{"formula": "MgLaPd2Ge", "sg": "I-4m2", "xc": "HSE", "average volume per atom [Å³ per atom]": 20.4}
{"formula": "ordered Sn₀.₂₅Si₀.₃₇₅Ge₀.₃₇₅", "sg": "Pm", "case": "uniaxial strain ε = +2% along [001]", "xc": "BEEF-vdW", "strain-induced change in total energy [meV/atom]": 3.327, "σ (uniaxial, tension positive) [GPa]": 2.156}
{"formula": "Ga₂NP", "sg": "P4̄m2", "xc": "HSE", "theoretical bandgap [eV]": 1.38}
{"formula": "ordered Mg₀.₈Zn₀.₂S₀.₆Se₀.₄", "sg": "R3m", "xc": "HSE", "theoretical bandgap [eV]": 3.26}
{"formula": "MoO₆RbTe", "sg": "P312", "case": "ε = +1% along [0001], all other strain components zero", "xc": "OFR2", "D(E) averaged from about 0.2 eV below to about 0.2 eV above E_F [states/eV per atom]": 0.197}
{"formula": "chalcopyrite zinc silicon phosphide", "sg": "I4̄2d", "case": "uniaxial strain ε = +1.6% along [100]", "xc": "r²SCAN", "orientation-averaged phonon thermal conductivity at 300 K [W/m·K]": 24.71, "κ_lat ⊥ c at 300 K [W/m·K]": 24.03, "κ_L along the c axis at 300 K [W/m·K]": 26.07, "average lattice thermal conductivity of the isotopically pure crystal at 300 K [W/m·K]": 25.61}
{"formula": "L12 NbRh₃", "case": "-1% equibiaxial strain in (111)", "xc": "r²SCAN", "lattice parameter along the a axis [Å]": 3.848, "density [g/cm^3]": 11.71, "nearest-neighbor distance averaged over all atoms [Å]": 2.707, "minimum first-shell coordination distance d_min of Nb [Å]": 2.707, "largest Nb–ligand distance in the first coordination shell [Å]": 2.735, "perpendicular strain ε_⊥ along the (111) normal [%]": 0.548, "experimental value": "unstrained NbRh3 (L1_2, Pm-3m): a = 3.865 Å"}
{"formula": "Ruddlesden-Popper barium orthostannate", "case": "-0.8% equibiaxial strain in (001)", "xc": "GGA-PBEsol", "static relative permittivity": 19.1}
{"formula": "iridium (Ir)", "sg": "R3̄m", "xc": "MEAM (force field)", "average volume per atom [Å³ per atom]": 14.2, "experimental value": "Ir (Fm-3m): volume = 14.15 Å³/atom (diffraction)"}
{"formula": "ordered PbSnSeTe₀.₅S₀.₅", "sg": "Cm", "case": "uniaxial strain ε = +1.6% along [010]", "xc": "r²SCAN", "average volume per atom [Å³ per atom]": 29.5}
{"formula": "NiV₅", "sg": "Cmmm", "case": "6 GPa", "xc": "HSE", "average volume per atom [Å³ per atom]": 12.2}
{"formula": "CoReRhSi", "sg": "F4̄3m", "xc": "GGA-PBEsol", "formation enthalpy [eV/atom]": 0.13}
{"formula": "BIn₄P₅", "sg": "R3m", "xc": "r²SCAN", "remark": "without LO-TO splitting", "ω_max(Γ) [cm^-1]": 711}
{"formula": "silver zinc phosphate (AgZnPO₄)", "sg": "I4̄", "xc": "PBEsol+U", "average volume per atom [Å³ per atom]": 14.1, "experimental value": "AgZnPO4 (P21/c): volume = 14.08 Å³/atom (296 K, diffraction)"}
{"formula": "BiCsSeTe", "sg": "R3m", "xc": "GGA-PBEsol", "remark": "without LO-TO splitting", "ω_max(Γ) [cm^-1]": 141}
{"formula": "CsSiS3", "sg": "P-1", "case": "-0.75% uniaxial strain along [100]", "xc": "PET-OMat-S (machine-learned potential)", "average volume per atom [Å³ per atom]": 29.2}